First-principles data

## TiNbO4 (I-4m2)
PBE results
calculated density: 4.508 g cm⁻³
⟨d_NN⟩: 2.007 Å
unit cell dimension a: 3.928 Å
unit cell dimension c: 9.776 Å
minimum pair distance r_min around Nb sites: 2.006 Å

## VSiC2 (P6_3mc)
PBEsol results
calculated density: 3.941 g cm⁻³
⟨d_NN⟩: 1.900 Å
unit cell dimension a: 3.098 Å
unit cell dimension c: 10.45 Å
average of the 4 shortest interatomic distances from the V site: 1.950 Å

## 2H-copper indium oxide (P6_3/mmc)
PBE results
calculated density: 6.117 g cm⁻³
⟨d_NN⟩: 1.943 Å
unit cell dimension a: 3.360 Å
unit cell dimension c: 11.68 Å
average of the 6 shortest interatomic distances from the In site: 2.215 Å

## ZrSiGeO6 (P2)
LDA results
calculated density: 2.959 g cm⁻³
⟨d_NN⟩: 1.689 Å
unit cell dimension a: 5.289 Å
cell parameter along the b axis: 6.101 Å
unit cell dimension c: 5.622 Å
lattice angle β of the conventional cell: 117.0 deg

## ZrSi3C2Ge2 (Cmm2)
r2SCAN results
calculated density: 4.417 g cm⁻³
⟨d_NN⟩: 2.061 Å
unit cell dimension a: 6.173 Å
cell parameter along the b axis: 7.495 Å
unit cell dimension c: 5.603 Å
average of the 4 shortest interatomic distances from the Zr site: 2.446 Å

## TiPtSe4 (P2_1/m)
rev-vdW-DF2 results
calculated density: 7.084 g cm⁻³
⟨d_NN⟩: 2.535 Å
unit cell dimension a: 8.407 Å
cell parameter along the b axis: 3.652 Å
unit cell dimension c: 8.551 Å
lattice angle β of the conventional cell: 93.82 deg

## RuAg2 (Fm-3m)
PBE results
calculated density: 8.703 g cm⁻³
⟨d_NN⟩: 2.698 Å
unit cell dimension a: 6.230 Å
average of the 4 shortest interatomic distances from the Ag site: 2.698 Å

## Ag2BiNbO6 (R-3)
PBE results
calculated density: 7.743 g cm⁻³
⟨d_NN⟩: 2.084 Å
unit cell dimension a: 5.660 Å

## Co2OSeI2 (P4mm)
PBE results
calculated density: 5.795 g cm⁻³
⟨d_NN⟩: 2.421 Å
unit cell dimension a: 3.787 Å
unit cell dimension c: 9.324 Å
average of the 2 shortest interatomic distances from the Co site: 1.895 Å

## Lu6ZnInC2 (P4/mmm)
PBEsol results
calculated density: 10.01 g cm⁻³
⟨d_NN⟩: 2.545 Å
unit cell dimension a: 4.699 Å
unit cell dimension c: 9.424 Å
average of the 12 shortest interatomic distances from the In site: 3.336 Å

## CaMgGeSe3 (P-6)
PBE results
calculated density: 3.992 g cm⁻³
⟨d_NN⟩: 2.701 Å
unit cell dimension a: 6.957 Å
unit cell dimension c: 3.712 Å
average of the 6 shortest interatomic distances from the Mg site: 2.780 Å

## NbCo6Ge6 (P6/mmm)
PBEsol results
calculated density: 8.955 g cm⁻³
⟨d_NN⟩: 2.426 Å
unit cell dimension a: 4.961 Å
unit cell dimension c: 7.676 Å
average of the 20 shortest interatomic distances from the Nb site: 2.996 Å

## germanium tetrabromide (P-43m), +1.5% biaxial strain in the (001) plane
r2SCAN+D3(BJ) results
calculated density: 3.558 g cm⁻³
⟨d_NN⟩: 2.282 Å
min. Ge–1NN distance: 2.282 Å
distance from germanium to the furthest atom in its first coordination sphere: 2.282 Å
relative change in the (001) interplanar spacing: -0.469 %

## W2Re2S5Se3 (P3m1)
PBE+D3(BJ) results
calculated density: 8.774 g cm⁻³
⟨d_NN⟩: 2.447 Å
unit cell dimension a: 3.148 Å
unit cell dimension c: 25.08 Å
average of the 6 shortest interatomic distances from the Re site: 2.505 Å

## Cu2PtWO6 (R-3)
PBEsol results
calculated density: 9.496 g cm⁻³
unit cell dimension a: 5.167 Å
average of the 6 shortest interatomic distances from the Pt site: 2.033 Å

## ordered Sn0.5Si0.5P (P3m1)
PBE results
calculated density: 3.078 g cm⁻³
⟨d_NN⟩: 2.354 Å
unit cell dimension a: 3.712 Å
unit cell dimension c: 9.439 Å
average of the 4 shortest interatomic distances from the Sn site: 2.857 Å

## zincblende niobium nitride (F-43m)
r2SCAN results
calculated density: 6.627 g cm⁻³
⟨d_NN⟩: 2.057 Å
unit cell dimension a: 4.750 Å
minimum pair distance r_min around Nb sites: 2.057 Å
experiment: NbN (B1 (NaCl), Fm-3m): density 8.43 g/cm³

## cubic zinc sulfide, -2% biaxial strain in the (001) plane
LDA results
calculated density: 4.408 g cm⁻³
⟨d_NN⟩: 2.285 Å
min. S–1NN distance: 2.285 Å
distance from sulfur to the furthest atom in its first coordination sphere: 2.285 Å
relative change in the (001) interplanar spacing: 2.409 %
experiment: unstrained ZnS (cubic, F-43m): density 4.079 g/cm³ (single crystal, 302 K)

## Sr2ZrNbO6 (P4/mmm)
PBEsol results
calculated density: 5.581 g cm⁻³
⟨d_NN⟩: 2.193 Å
unit cell dimension a: 4.074 Å
unit cell dimension c: 8.164 Å
average of the 6 shortest interatomic distances from the Nb site: 2.024 Å

## ordered Sb2S1.5Te1.5 (R3m)
PBE+D3(BJ) results
calculated density: 5.894 g cm⁻³
⟨d_NN⟩: 2.873 Å
unit cell dimension a: 4.074 Å
unit cell dimension c: 56.79 Å
average of the 6 shortest interatomic distances from the Sb site: 2.893 Å

## cubic barium titanate, -1.2% biaxial strain in the (001) plane
r2SCAN results
calculated density: 6.155 g cm⁻³
⟨d_NN⟩: 2.147 Å
min. Ba–1NN distance: 2.793 Å
distance from barium to the furthest atom in its first coordination sphere: 2.822 Å
relative change in the (001) interplanar spacing: 0.886 %
experiment: unstrained BaTiO3 (cubic perovskite, Pm-3m): density 6 g/cm³

## sodium chromite (C2/m), at 4.5 GPa
PBE results
calculated density: 4.415 g cm⁻³
⟨d_NN⟩: 2.091 Å
average of the 4 shortest interatomic distances from the Cr site: 2.015 Å

## Ga3Te4 (Fd-3m)
PBEsol results
calculated density: 6.065 g cm⁻³
⟨d_NN⟩: 2.708 Å
unit cell dimension a: 11.64 Å
mean first-shell distance ⟨R⟩ for the Ga site: 2.788 Å

## orthorhombic germanium selenide
rev-vdW-DF2 results
calculated density: 5.372 g cm⁻³
⟨d_NN⟩: 2.584 Å
unit cell dimension a: 11.01 Å
cell parameter along the b axis: 3.890 Å
unit cell dimension c: 4.376 Å
minimum pair distance r_min around Ge sites: 2.584 Å
experiment: density 5.6 g/cm³, a = 10.833, b = 3.836, c = 4.395 Å (orthorhombic alpha-GeSe, single crystal, 250.7 K, Pnma setting, single-crystal XRD, on the paper's own axes)

## BaMgTi2O6 (Pmm2)
PBE results
calculated density: 4.117 g cm⁻³
⟨d_NN⟩: 1.965 Å
unit cell dimension a: 3.864 Å
cell parameter along the b axis: 7.684 Å
unit cell dimension c: 4.800 Å
average of the 4 shortest interatomic distances from the Mg site: 2.003 Å

## hafnium silicate (P2_1/m)
PBE results
calculated density: 6.829 g cm⁻³
⟨d_NN⟩: 1.745 Å
unit cell dimension a: 5.421 Å
cell parameter along the b axis: 3.622 Å
unit cell dimension c: 6.858 Å
lattice angle β of the conventional cell: 102.2 deg
experiment: HfSiO4 (phase not stated): density 6.97 g/cm³

## GaNbTe4 (P2/m)
PBE+D3(BJ) results
calculated density: 6.910 g cm⁻³
⟨d_NN⟩: 2.795 Å
unit cell dimension a: 6.447 Å
cell parameter along the b axis: 3.453 Å
unit cell dimension c: 7.288 Å
lattice angle β of the conventional cell: 94.41 deg

## AuBr (Fm-3m)
PBEsol results
calculated density: 10.15 g cm⁻³
⟨d_NN⟩: 2.829 Å
unit cell dimension a: 5.658 Å
average of the 6 shortest interatomic distances from the Au site: 2.829 Å
experiment: AuBr (phase not stated): density 7.9 g/cm³

## Cu3AsS4 (P-43m)
r2SCAN results
calculated density: 3.612 g cm⁻³
⟨d_NN⟩: 2.264 Å
unit cell dimension a: 5.657 Å
average of the 4 shortest interatomic distances from the As site: 2.197 Å
experiment: Cu3AsS4 (enargite, Pmn21): density 4.37 g/cm³

## Ta5Ge3 (P6_3/mcm)
PBEsol results
calculated density: 14.23 g cm⁻³
⟨d_NN⟩: 2.622 Å
unit cell dimension a: 7.571 Å
unit cell dimension c: 5.278 Å
average of the 11 shortest interatomic distances from the Ge site: 2.782 Å
experiment: a = 7.6, c = 5.24 Å (D8_8)

## Al7PAs6 (R3)
r2SCAN results
calculated density: 3.525 g cm⁻³
⟨d_NN⟩: 2.429 Å
unit cell dimension a: 10.57 Å
unit cell dimension c: 9.784 Å
average of the 4 shortest interatomic distances from the Al site: 2.446 Å

## Li3Al2Bi2 (C2/m)
PBEsol results
calculated density: 5.112 g cm⁻³
⟨d_NN⟩: 2.813 Å
unit cell dimension a: 16.57 Å
cell parameter along the b axis: 4.528 Å
unit cell dimension c: 4.383 Å
lattice angle β of the conventional cell: 103.2 deg